First-principles data

At the HSE06 level, niobium iron antimonide (#216) shows a calculated bandgap of 1.30 eV. When NbFeSb (F-43m) is measured, the band gap is 0.41 eV (room-temperature FTIR reflectance).
According to LDA, a neutral V_As center (next to 1 Ga and 3 In) in As2Ga5InSb4 (#156) (periodic cell with 36 atoms) has a calculated gap between the highest occupied and lowest unoccupied levels of 0.000 eV.
At the PBE level, an As_Si center (next to 4 Ir and 6 Si) in CoIr2Si6 (#164) (site fraction 1/24) shows an a-axis lattice constant of 3.957 angstrom, a length of lattice vector c of 9.837 angstrom, a mean dopant–neighbour distance over the 10 closest atoms of 2.749 angstrom and a volume change per atom of 0.735 %.
According to WC, La6O12TiV (#189) has an electronic density of states near the Fermi level (within about 0.4 eV) of 0.514 states/eV per atom, a degree of spin polarisation around E_F of 23.71 %, a largest atomic spin magnetic moment of 1.680 μ_B and a mixing enthalpy with respect to P-62m La3TiO6 and P-62m La3VO6 of -1.463 meV atom⁻¹.
According to r2SCAN, the (010) surface of Ta2WMoSi8 (Cmm2) (12.0 Å film) has a vacuum work function of 4.35 eV.
At the LDA level, an elemental silicon(110) slab (5.8 Å thick hydrogen-passivated film) shows a CBM depth below vacuum of 3.37 eV.
At the GFN1-xTB (tight binding) level, ordered Si0.5Sn0.375Ge0.125 (#42) shows a bulk modulus K of 74 GPa.
At the PBE level, a Mo2W(001) slab (#69) (20.0 Å thick) shows an electronic density of states near the Fermi level (within about 0.2 eV) of 0.715 states/eV per atom.